{"compound": "Na₂Ba₆TaBiO₁₂", "space_group": "R3̄, #148", "method": "DFT-LDA", "calculated band gap [eV]": 2.27}
{"compound": "GdScTe₂", "space_group": "R3̄m, #166", "system": "-1.6% uniaxial strain along [1-100]", "method": "DFT (PBEsol)", "lattice constant c [Å]": 20.87, "density [g/cm³]": 7.133, "mean distance to the nearest neighbour [Å]": 2.946, "shortest distance from Gd to its first shell of neighbours [Å]": 3.059, "longest distance from Gd to its first shell of neighbours [Å]": 3.063, "mean transverse strain [%]": 0.624}
{"compound": "bct Sn", "space_group": "I4/mmm, #139", "method": "rVV10", "volume [Å³ per atom]": 28.8, "observed": "volume 29.51 Å³/atom (diffraction)"}
{"compound": "Ni₂PI", "space_group": "P6̄m2, #187", "method": "vdW-DF-cx", "remark": "without LO-TO splitting", "highest zone-center phonon frequency [cm⁻¹]": 309}